Calculated properties

Q: What does HSE06 give for CaH₂(110) in Fm3̄m, No. 225 (17.1 Å thin film)?
A: The computed smallest direct gap is 1.442 eV.

Task: estimate the HSE06@PBE result for a sheet of AlOCl in Pmmn (2 layers).
Answer: computed smallest direct gap 7.614 eV

Task: estimate the HSE06 result for AlInP₂(112̄0) in P3m1, No. 156 (8.0 Å thin film).
Answer: computed smallest direct gap 2.600 eV
Measurements on In0.5Al0.5P (zincblende random alloy, F-43m) find a smallest direct gap of 2.6 eV (film, low-temperature optical absorption).

Task: estimate the PBEsol result for a (110) film of TiSnS4 (about 8 Å thick (on the ordered crystal's own axes), with Se for the outermost S).
Answer: computed smallest direct gap 0.561 eV

Q: What does PBE give for wurtzite GaP(101̄0) (10.0 Å thin film)?
A: The computed smallest direct gap is 1.564 eV.
Experimentally, GaP (P63mc) has a band gap of 2.19 eV (nanostructure, film, 10 K, photoluminescence excitation).

Task: estimate the HSE06@PBE result for an isolated sheet of Ga₂TeSe in R3m, No. 160 (4-layer slab).
Answer: computed smallest direct gap 0.998 eV
In experiments on GaTe0.5Se0.5 (alloy, monoclinic, C2/m), the band gap is 1.8 eV (nanostructure, photoluminescence).

Task: estimate the HSE06 result for a sheet of BN in P-6m2 (1 layer).
Answer: computed smallest direct gap 6.080 eV
In experiments on BN (hexagonal (layered), P63/mmc), the smallest direct gap is 6.42 eV (film, 300 K, photocurrent excitation spectroscopy).

Q: What does PBEsol give for HfO₂(100) in Pca2₁, No. 29 (10.4 Å thin film) (remark: doubtful: the cells may differ in a second way, such as a distortion that only some of them made, so their differences needn't come from the stated change)?
A: The computed smallest direct gap is 4.175 eV.
When bulk HfO2 (monoclinic, P21/c) is measured, the smallest direct gap is 5.61 eV (powder, 300 K, diffuse reflectance).

Q: What does PBEsol give for ZnCdSe₂(112̄0) in P3m1, No. 156 (8.2 Å thin film)?
A: The computed smallest direct gap is 1.767 eV.
As measured, bulk ZnCdSe2 (alloy, F-43m) has a band gap of 2.1 eV (experimental value quoted from Adachi's 2009 compilation).

Task: estimate the HSE06@PBE result for tetragonal BaO₂(110) (16.0 Å thin film) (remark: doubtful: the cell, or its vacuum, may be too small for this result).
Answer: computed smallest direct gap 3.828 eV

Task: estimate the PBE+D4 result for MgCdTe2 in P3m1.
Answer: computed smallest direct gap 1.409 eV

Q: What does HSEsol give for ZrGeO₄(100) in I4̄m2, No. 119 (3.9 Å thin film)?
A: The computed smallest direct gap is 4.848 eV.